First-principles data

Within DFT-HSE06, Ba2Mg(BO3)2 (R-3m) is found to have an enthalpy of formation of -2.87 eV per atom. sulvanite copper niobium selenide (P-43m) was studied in DFT-PBE, where its average volume per atom equals 23.4 Å3/atom. Within r²SCAN+rVV10, MgGa2As2 (R-3m) is found to have a net magnetization of 0.00 Bohr magnetons per atom. Within DFT-r2SCAN, CsBa2InPa2O9 (P3m1) is found to have a net magnetization of 0.00 Bohr magnetons per atom. Within r²SCAN+U, MgMo2O7 (R-3) is found to have an average volume per atom of 19.1 Å3/atom. Experiment gives MgMo2O7 (P21/c) a volume of 15.68 Å³/atom (diffraction). Within r²SCAN+U+rVV10, Tl2Mn3Cl8 (R-3m) (remark: the magnetic order is undecided) is found to have a largest local moment of 4.49 μB, a spontaneous magnetization of 0.00 T and an energy change from FM to the most stable non-FM ordering of 0.0 meV per magnetic atom. Within DFT (HSE06), cubic cesium manganese trifluoride (Pm-3m) (start: HSE06) is found to have a bandgap of the HSE06 calculation used as input to G0W0 of 6.04 eV. LiSrScF6 (C2) was studied in DFT-r2SCAN, where its enthalpy of formation equals -4.00 eV per atom. Ti4PdCd (P4/mmm) was studied in DFT-r2SCAN, where its mass density equals 6.65 g/cm^3, its E_hull (compound itself excluded from the hull) equals 20 meV atom⁻¹, its cohesive energy Ec equals 4.23 eV per atom and its D(EF) equals 0.70 per eV per atom. Within r²SCAN+rVV10, V2F7 (Imma) is found to have an average volume per atom of 13.5 Å3/atom. NiZr2S4 (Cm) was studied in DFT-r2SCAN, where its net magnetization equals 0.00 Bohr magnetons per atom. Tm2Ru3Al (P63/mmc) was studied in DFT-r2SCAN, where its enthalpy of formation equals -0.54 eV per atom.